DD-RSH-CAM gives Ga$_{7}$AlS$_{8}$ (P3m1) (-0.5% [11-20] uniaxial strain) a calculated band-gap energy of 2.53 eV.
HSE03 predicts that Zr$_{2}$AuGa (Cmmm) has a calculated band-gap energy of 0.00 eV.
HSE06 predicts that M-yttrium tantalate (C2/c) has a calculated band-gap energy of 5.74 eV. When it is measured, the band gap is 5.0 eV (transmittance).
HSE06 predicts that ZrNiCuZn (F-43m) has a calculated band-gap energy of 0.00 eV.
LDA gives MgLaSn$_{2}$ (P4/mmm) a calculated band-gap energy of 0.00 eV.
HSE06 gives Mo3Ni2 (C2/m) a calculated band-gap energy of 0.00 eV.
evGW0@r2SCAN predicts that KLaZr$_{2}$O$_{6}$ (Imm2) has a calculated band-gap energy of 5.83 eV.
HSE06 predicts that HfZrV2Ge2 (I4mm) (on the lattice of HfZrNb2Ge2) has a calculated band-gap energy of 0.00 eV.
r2SCAN+rVV10 gives W$_{2}$SeS$_{2}$Te (Cm) (-0.5% [001] uniaxial strain) a calculated band-gap energy of 0.63 eV.
B3PW91 gives HfZrS$_{4}$ (P-3m1) (+2.25% biaxial strain parallel to (0001)) a calculated band-gap energy of 2.16 eV.
PBEsol gives AgP$_{2}$ (silver diphosphide) (P2$_{1}$/c) a calculated band-gap energy of 0.55 eV.
WC predicts that calcite-type magnesium carbonate (+0.75% biaxial strain parallel to (0001)) has a calculated band-gap energy of 4.92 eV.
revPBE0 gives Mg$_{3}$N$_{2}$ (magnesium nitride) (P6$_{3}$/mmc) a calculated band-gap energy of 3.23 eV. Measurements on Mg3N2 (anti-bixbyite, Ia-3) find a band gap of 2.8 eV.
HSE06 predicts that BaS$_{3}$ (barium trisulfide) (P-42$_{1}$m) (+1.5% biaxial strain parallel to (001)) has a calculated band-gap energy of 2.49 eV. In the lab, BaS3 (P-421m) shows an optical gap of 2.6 eV (give or take 0.1, at room temperature, from a Tauc plot of transmittance, on a polycrystalline film).
TASK gives SiS$_{2}$ (silicon disulfide) (P4$_{2}$/nmc) a calculated band-gap energy of 2.55 eV.
HSE06 gives Ba$_{2}$MgB$_{2}$O$_{6}$ (R-3m) a calculated band-gap energy of 6.64 eV.